| formula | space group | case | method | remark | result | lab value |
|---|---|---|---|---|---|---|
| ZrTiCu | - | (110) film, about 9 Å thick, with Au for the outermost Cu | HISS | - | density of states within about 0.2 eV of the Fermi level 0.464 states/eV per atom; spin polarisation near the Fermi level 12.51 %; largest spin moment on one atom 1.346 μB | - |
| Y4PdAg2Ga | R-3m, no. 166 | (10-10) surface, 7.2-Å-thick slab | PBEsol | - | density of states within about 0.2 eV of the Fermi level 0.751 states/eV per atom | - |
| Mo2Zn | - | thin (10-10)-oriented layer, ~12 Å thick ({211} of the parent cubic lattice), outermost Mo replaced by Nb | PBEsol | - | density of states within about 0.2 eV of the Fermi level 0.719 states/eV per atom; spin polarisation near the Fermi level 1.35 %; largest spin moment on one atom 0.038 μB | - |
| Ti4AlSiC2 | P-6m2, no. 187 | (11-20) surface, 6.1-Å-thick slab | N12 | - | density of states within about 0.2 eV of the Fermi level 0.695 states/eV per atom | - |
| Ti6ZnTe2 | P-62m, no. 189 | (10-10) surface, 12.2-Å-thick slab | r²SCAN | - | density of states within about 0.2 eV of the Fermi level 1.196 states/eV per atom | - |
| ScGeO | - | (100) film, about 7 Å thick (on the ordered crystal's own axes), with Bi for the outermost Sc | PBEsol | - | density of states within about 0.2 eV of the Fermi level 0.257 states/eV per atom | - |
| Ir2Ni | I4/mmm, no. 139 | (001) surface, 21.6-Å-thick slab | LDA | - | density of states within about 0.2 eV of the Fermi level 1.404 states/eV per atom | - |
| Ni2CuAl5 | R3m, no. 160 | (11-20) surface, 5.6-Å-thick slab | r2SCAN+rVV10 | doubtful | density of states within about 0.2 eV of the Fermi level 0.488 states/eV per atom | - |
| Ta5Pd | Cmmm, no. 65 | - | PBEsol | - | density of states within about 0.2 eV of the Fermi level 0.866 states/eV per atom | - |
| AgIn | - | thin (100)-oriented layer, thickness: approx. 13 Å, indexing: ordered cell, substitution: Bi for outermost In | r²SCAN | - | density of states within about 0.2 eV of the Fermi level 0.305 states/eV per atom | - |
| Cu3Si | Pm-3m, no. 221 | (111) surface, 8.3-Å-thick slab | HSE06 | - | density of states within about 0.2 eV of the Fermi level 0.268 states/eV per atom | - |
| ZnInF6 | R-3, no. 148 | (11-20) surface, 10.5-Å-thick slab | r2SCAN+rVV10+SOC | - | density of states within about 0.2 eV of the Fermi level 0.786 states/eV per atom | - |
| HfTa2MoC4 | C2/m | (010) surface, 6.3 Å film | HSE06 | - | density of states within about 0.2 eV of the Fermi level 0.274 states/eV per atom | - |
| ordered Hf0.5Ti0.5Te2 | P2/m, no. 10 | 2D sheet, 3-layer stack | r²SCAN | - | density of states within about 0.2 eV of the Fermi level 0.274 states/eV per atom | - |
| Y3Ge2 | P4/mbm, no. 127 | (100) surface, 7.5-Å-thick slab | HISS | - | density of states within about 0.2 eV of the Fermi level 1.073 states/eV per atom | - |
| CaSc4Zn5 | P4/mmm, no. 123 | (101) surface, 9.9-Å-thick slab | PBEsol | - | density of states within about 0.2 eV of the Fermi level 1.077 states/eV per atom | - |
| Ag4Cu | I4/m, no. 87 | - | r2SCAN+SOC | - | density of states within about 0.2 eV of the Fermi level 0.261 states/eV per atom | - |
| U2Pd2Sn | P4/mbm, no. 127 | - | r²SCAN | - | density of states within about 0.2 eV of the Fermi level 1.129 states/eV per atom; spin polarisation near the Fermi level 42.57 %; largest spin moment on one atom 2.375 μB | ordered moment = 1.89 μB (for U) |
| Ta4Pt | I4/m, no. 87 | (100) surface, 10.6-Å-thick slab | LDA | - | density of states within about 0.2 eV of the Fermi level 0.814 states/eV per atom | - |
| ReB2-type RuB2 | P63/mmc, no. 194 | (10-10) surface, 7.5-Å-thick slab | LDA | doubtful | density of states within about 0.2 eV of the Fermi level 0.310 states/eV per atom | - |
| Sr2Mn3As2O2 | I4/mmm, no. 139 | (100) surface, 3.9-Å-thick slab | PBEsol | doubtful | density of states within about 0.2 eV of the Fermi level 0.547 states/eV per atom | - |
| Mo2O3 | R-3c, no. 167 | (10-11) surface, 9.7-Å-thick slab | PBEsol | - | density of states within about 0.2 eV of the Fermi level 0.358 states/eV per atom | - |
| CoNiCu3Al5 | P4mm, no. 99 | (110) surface, 4.1-Å-thick slab | HSEsol | - | density of states within about 0.2 eV of the Fermi level 0.315 states/eV per atom; largest spin moment on one atom 1.727 μB | - |
| AlNbC2 | R-3m, no. 166 | - | mBEEF | - | density of states within about 0.2 eV of the Fermi level 0.155 states/eV per atom; mean Fermi velocity 7.255 10⁵ m/s | - |